Simulation summary

Crystal & Symmetry & System & Functional & Remark & Result & expt. \\
\hline
ordered Al$_{0.75}$Ga$_{0.25}$As & P$\bar{4}$3m, cubic & - & DFT-LDA & - & volume per atom 22.3 Å³/atom & - \\
MoHfN$_2$O$_2$ & C2/m, monoclinic & (110)-oriented surface, 11.2 Å film & DFT (PBEsol) & - & IP 5.99 eV & - \\
ordered Hf$_{0.5}$Zr$_{0.5}$N & P4/mmm, tetragonal & - & WC & - & electronic density of states near the Fermi level (within about 0.4 eV) 0.323 states/eV per atom & - \\
Zn$_5$MgS$_2$Se$_3$Te & Pm, monoclinic & - & DFT-LDA & doubtful: it includes the strain energy of another functional's geometry & E$_{form}$ -0.75 eV/atom & - \\
InGaAl2N4 & P3m1 & (11-20) surface, 4.9 Å film & DFT (PBE) & - & IP 5.27 eV & - \\
InAgCs$_2$Br$_2$Cl$_4$ & I4/mmm, tetragonal & - & DFT-LDA & doubtful: the gap is so narrow that the bands may be inverted & m$_e$* 0.22 m_e & - \\
Nb$_2$CN & P3m1, trigonal & neutral C monovacancy, 36-atom cell, from the pure elements & PET-OMAD-S (machine-learned potential) & - & formation energy 0.28 eV & - \\
CdGeI$_4$ & Pm, monoclinic & 2D sheet, 3 layers & PBE+D3(BJ) & - & cleavage energy E$_{cl}$ 0.22 J m-2 & - \\
ordered Ga$_{0.75}$Al$_{0.25}$As$_{0.75}$Sb$_{0.25}$ & Pmm2, orthorhombic & - & PW91 & - & volume per atom 25.1 Å³/atom & - \\
Cr$_5$Te$_5$S$_3$ & Cm, monoclinic & - & SevenNet-l3i5 (machine-learned potential) & - & volume per atom 22.8 Å³/atom & - \\
Cu$_2$Ni$_2$Ru & C2/m, monoclinic & (001)-oriented surface, 12.2 Å film & DFT (PBEsol) & - & net magnetic moment μ 0.30 μB/atom & - \\
Al$_4$ZnAg$_2$Pd & Amm2, orthorhombic & (010)-oriented surface, 5.9 Å film & DFT (PBEsol) & - & surface energy per unit area 0.95 J m-2 & - \\
Nb$_2$VCN$_2$ & P$\bar{6}$m2, hexagonal & Bi substitutional on vanadium, 1 in 4 & DFT (PBE) & doubtful: it includes the strain energy of another functional's geometry & substitutional energy 6.98 eV & - \\
Cd2HgZn2S5 & R3m & - & Stillinger-Weber (force field) & - & volume per atom 22.7 Å³/atom & - \\
WMoO6 & - & Ta substituting for W in a sheet, 1 in 4 & DFT (PBEsol) & doubtful & total magnetic moment per cell 0.476 μ_B; largest on-site spin moment 0.153 μ_B & - \\
Re$_2$YSiB & Cmcm, orthorhombic & - & DFT (PBEsol) & - & theoretical density 10.50 g cm⁻³; average nearest-neighbour interatomic distance 2.259 Å; lattice parameter a 4.006 Å; lattice parameter b 10.73 Å; lattice parameter c 7.363 Å; mean interatomic distance between boron and its 2 nearest neighbouring atoms 2.032 Å & - \\
Nb$_2$S$_5$ & C2, monoclinic & (100)-oriented surface, 19.5 Å film & HSE06+D3(BJ) & - & calculated VBM–CBM gap 1.24 eV & - \\
rock-salt SnTe & Fm$\bar{3}$m, cubic & (001)-oriented surface, 6.3 Å film & SCAN & - & IP 3.80 eV & - \\
HfMg$_4$N$_4$ & P$\bar{4}$3m, cubic & neutral Mg interstitial, 36-atom cell, from the pure elements & DFT (PBEsol) & doubtful & formation energy -1.28 eV & - \\
In$_3$AgNi & P3m1, trigonal & (11$\bar{2}$0)-oriented surface, 9.3 Å film & DFT (PBEsol) & doubtful: it includes the strain energy of another functional's geometry & surface energy per unit area 0.82 J m-2 & - \\
Zn$_3$Cd$_2$MgO$_6$ & R3, rhombohedral & - & SevenNet-0 (machine-learned potential) & - & volume per atom 13.8 Å³/atom & - \\
tetragonal TlSe & I4/mcm, tetragonal & (101)-oriented surface, 10.8 Å film & MACE-MPA-0 (machine-learned potential) & - & surface energy per unit area 0.25 J m-2 & - \\
zinc-blende CdTe & - & (110)-oriented surface, 4.7 Å film & HSE06@PBE & - & IP 5.86 eV & ionisation energy 5.78 eV ((110) face) \\
Ba2SnO4 & - & (001) film, about 13 Å thick, with Pb for the outermost Ba & DFT (PBEsol) & - & electron affinity (EA) 2.83 eV & - \\
BiAgK$_2$Sb$_2$ & P$\bar{4}$m2, tetragonal & - & DFT (PBE) & - & electronic density of states near the Fermi level (within about 0.4 eV) 0.170 states/eV per atom & - \\
monoclinic InSe & C2/m & sheet, 1 layer & r2SCAN+D3(BJ) & - & IP 5.66 eV & - \\
AuRbS & Cmcm, orthorhombic & (100)-oriented surface, 6.6 Å film & PBEsol+D3(BJ) & - & surface energy per unit area 0.49 J m-2 & - \\
ordered Ba$_{0.5}$Ca$_{0.5}$ZrO$_3$ & Imm2, orthorhombic & (100)-oriented surface, 11.7 Å film & DFT-LDA & - & electron affinity (EA) 2.03 eV & - \\
BiNi$_2$Y$_2$Sb & R3m, rhombohedral & - & DFT (PBEsol) & - & calculated VBM–CBM gap 0.24 eV & - \\
ordered Ga$_{0.5}$Al$_{0.5}$N & P3m1, trigonal & (11$\bar{2}$0)-oriented surface, 7.9 Å film & RPBE & - & IP 5.56 eV & - \\
NbTa$_2$C$_3$ & Immm, orthorhombic & (001)-oriented surface, 9.5 Å film & DFT-LDA & - & calculated VBM–CBM gap 0.00 eV & - \\
ordered In$_{0.4}$Al$_{0.6}$As & Imm2, orthorhombic & - & DFT (PBEsol) & without LO-TO splitting & highest phonon wavenumber at q = 0 (without LO–TO splitting) 350 cm⁻¹ & - \\